First-principles data

HSE03+SOC gives hexagonal LaPtGe (P6₃/mmc, no. 194) a density of states within about 0.2 eV of the Fermi level of 0.820 states/eV per atom.
Stillinger-Weber (force field) gives trigonal Zn₅S₄Te (P3m1, no. 156) (uniaxially strained by -1% along [1-100]) an energy relative to the unstrained cell of 0.841 meV/atom and a uniaxial stress, positive in tension of -1.228 GPa.
HISS gives tetragonal CuGa₂AsS₂ (I-4m2, no. 119) (uniaxially strained by -2% along [100]) a volume of 19.7 Å³ per atom.
AM05 predicts that monoclinic Al₂Se₃ (Cc, no. 9) has a formation energy of -0.78 eV per atom. In the lab, it shows a formation enthalpy of -569 kJ/mol, or -1.18 eV/atom (298 K, thermochemical tables).
optB86b-vdW predicts that rhombohedral BaTiO3 (R3m) (+2.25% uniaxial strain along [11-20]) has an energy relative to the unstrained cell of 3.003 meV/atom and a uniaxial stress, positive in tension of 3.817 GPa.
HSE06 hybrid DFT predicts that K4IClBr2 (I-4) (+1.5% biaxial strain in the (001) plane) has a theoretical band gap of 4.97 eV.
HSE06+D3(BJ) gives 1T-NbTe₂ (uniaxial strain ∥ [1-100]: -1.5%, transverse dimensions constant) a lowest optical phonon at the zone centre (negative if imaginary) of 122.9 cm⁻¹.
r2SCAN meta-GGA predicts that tetragonal ScSi₂NbO₈ (I-4m2, no. 119) has a mean electron effective mass of 2.10 electron masses.
ωB97X gives monoclinic SrOBr (C2/m, no. 12) a theoretical band gap of 10.13 eV.
rSCAN predicts that monoclinic Ag₃AlGa₂Se₆ (C2, no. 5) (remark: doubtful: it includes the strain energy of another functional's geometry) has an energy of mixing from AgAlSe2 and AgGaSe2 in the P-4m2 structure of 1.007 meV/atom.
SevenNet-0 (machine-learned potential) predicts that orthorhombic Na₂HgBi (Cmcm, no. 63) (remark: doubtful: it relaxed to a cell whose proportions differ from the given one's by over 8%) has a bulk modulus of 16 GPa.
DFT (PBEsol) predicts that trigonal Au₂In₂Sb (P-3m1, no. 164) has a volume of 23.5 Å³ per atom.
N12 gives CaO (under biaxial strain of -0.8% in the (111) plane) a lowest optical phonon at the zone centre (negative if imaginary) of 274.8 cm⁻¹, a mean electronic relative permittivity of 3.697, a long-wavelength refractive index (mean over directions) of 1.923 and a birefringence (extraordinary less ordinary index) of 0.006. In experiments on unstrained CaO (Fm-3m), the electronic permittivity is 3.27. In experiments on unstrained CaO (lime, Fm-3m), the refractive index is 1.838 (at 589 nm).
DFT-LDA gives tetragonal MgScNO (P4/mmm, no. 123) (uniaxial strain ∥ [001]: +2.4%, transverse dimensions constant) an energy relative to the unstrained cell of 6.175 meV/atom and a uniaxial stress, positive in tension of 8.079 GPa.
HSE06 hybrid DFT gives wolframite-type NiMoO₄ (P2/c, no. 13) (remark: not the ground state) a lattice constant a of 4.604 Å, a lattice constant b of 5.689 Å, a lattice constant c of 4.849 Å, a density of 5.718 g/cm³, a mean distance to the nearest neighbour of 1.848 Å and a β of the conventional cell of 90.76 °.
MACE-MPA-0 (machine-learned potential) gives monoclinic BaSrZnB₂O₆ (Cm, no. 8) a bulk modulus of 67 GPa.
r2SCAN+SOC predicts that rhombohedral V₄Ta (R-3m, no. 166) has a volume of 14.2 Å³ per atom.
r2SCAN+D3(BJ) gives Ca2Bi2O7 (C2/m) (remark: without LO-TO splitting) a highest zone-center phonon frequency of 743 cm⁻¹.
PET-MAD-S 1.6 (machine-learned potential) predicts that orthorhombic Ge₃O₄ (Pbam, no. 55) has a mean lattice thermal conductivity at 300 K of 8.937 W/(m K) and a mean lattice thermal conductivity at 300 K with a single isotope of each element of 9.267 W/(m K).
r2SCAN meta-GGA predicts that Mg2ZnO3 (P4/nmm) (+3% uniaxial strain along [100]) has a volume of 9.6 Å³ per atom.
HSE06 hybrid DFT gives BaSrBiTaO6 (Cm) a volume of 15.3 Å³ per atom.
DFT-LDA predicts that AlAsO4 (Cmmm) has a formation energy of -2.24 eV per atom. In experiments on AlAsO4 (P3121), the formation enthalpy is -1431.1 kJ/mol (298.15 K).
r2SCAN meta-GGA gives hexagonal BaCdPH (P6₃mc, no. 186) a formation energy of -0.76 eV per atom.
B1WC predicts that orthorhombic InAl₃N₄ (Amm2, no. 38) (uniaxially strained by -1.6% along [100]) has a theoretical smallest direct gap of 3.056 eV.
r2SCAN meta-GGA predicts that orthorhombic BeZnSeTe (Pmm2, no. 25) (uniaxial strain ∥ [001]: +1.5%, transverse dimensions constant) has a mean distance to the nearest neighbour of 2.398 Å, a shortest distance from Zn to its first shell of neighbours of 2.476 Å and a longest distance from Zn to its first shell of neighbours of 2.609 Å.
DFT-LDA gives tetragonal Ca₂SSe (P-4m2, no. 115) a volume of 31.2 Å³ per atom.
DFT-LDA predicts that cubic HfNi₃ (Pm-3m, no. 221) has a density of states within about 0.2 eV of the Fermi level of 0.647 states/eV per atom and a mean Fermi velocity of 1.317 10⁵ m/s.
PET-OMat-S (machine-learned potential) predicts that Ta2W2MoN5 (P3m1) (+0.8% uniaxial strain along [0001]) has a volume of 10.6 Å³ per atom.
HSE06 hybrid DFT gives trigonal LaYCN₂O₂ (P3m1, no. 156) a formation energy of -2.22 eV per atom.
DFT-LDA predicts that monoclinic Pt₄Te₃SSe₄ (Cm, no. 8) (remark: doubtful: it includes the strain energy of another functional's geometry) has an energy of mixing from PtSSe and PtTeSe in the P2/m structure of 16.36 meV/atom.
HSEsol predicts that rhombohedral La₂IrNi (R3m, no. 160) (remark: doubtful) has a mean Fermi velocity of 3.156 10⁵ m/s.
r2SCAN meta-GGA predicts that rhombohedral Cs₂HfBr₆ (R-3m, no. 166) has a density of 4.645 g/cm³, a mean distance to the nearest neighbour of 2.899 Å, a lattice constant a of 7.758 Å, a lattice constant c of 19.01 Å and a mean distance from the Cs site to its 5 nearest neighbours of 3.881 Å.